Calculated properties

Formula, Symmetry, Case, Theory, Remark, Result, experimental value
Cu3Pd, "P6_3/mmc, #194", "neutral vacancy on the Cu sublattice (V(Cu)), 24 atoms per supercell", r2SCAN+rVV10, doubtful, N(E) within ~0.4 eV of EF 0.335 states/eV per atom, -
BaAg2GeS4, I222, -, HSE06, -, calculated largest gap near EF 1.672 eV; calculated gap between the highest occupied and lowest unoccupied levels 1.672 eV, "BaAg2GeS4 (I-42m): band gap = 2.02 eV (powder, UV-Vis-NIR diffuse reflectance)"
CaRuO4, I41, "neutral Ca vacancy, 24-atom cell", HISS, doubtful, calculated largest gap near EF 0.545 eV, -
half-Heusler NiTiSb, -, "(110) slab, slab thickness = 6.2 Å", v2-sregTM, -, E_vac − EF 4.4 eV, -
Ni2La2GeSi, "P4mm, #99", "Cu-on-Si substitution (Cu(Si)), sublattice concentration 1/4", vdW-DF-cx, -, N(E) within ~0.4 eV of EF 0.806 states/eV per atom, -
CuPdCa2P2, "P-6m2, #187", "Zr-on-Ca substitution (Zr(Ca)), sublattice concentration 1/18", r²SCAN, doubtful, N(E) within ~0.4 eV of EF 0.243 states/eV per atom, -
Ga2Mo2Ti, "P4/mbm, #127", "(100) slab, slab thickness = 16.7 Å", HSE06, doubtful: it includes the strain energy of another functional's geometry, surface energy 2.9 J m-2, -
ZnHgTe2, "P3m1, #156", "Cl-on-Te substitution (Cl(Te)) (next to 4 Hg), sublattice concentration 1/16", HSE06, -, substitutional energy 0.5 eV, -
ScY3Mg2, "P4/mmm, #123", "(101) slab, slab thickness = 7.0 Å", PBEsol, -, calculated energy band gap 0.0 eV, -
B2 TiRu, Pm-3m, "(110) surface, 8.6 Å film", r²SCAN, -, N(E) within ~0.2 eV of EF 0.631 states/eV per atom, -
GaIn3PAs3, "P3m1, #156", "(11-20) slab, slab thickness = 6.3 Å", PBEsol+D3(BJ), doubtful: it includes the strain energy of another functional's geometry, surface energy 0.8 J m-2, -
HfSb, "P2_13, #198", "Nb-on-Hf substitution (Nb(Hf)), sublattice concentration 1/16", r2SCAN+SOC, doubtful: it includes the strain energy of another functional's geometry, substitutional energy 0.7 eV, -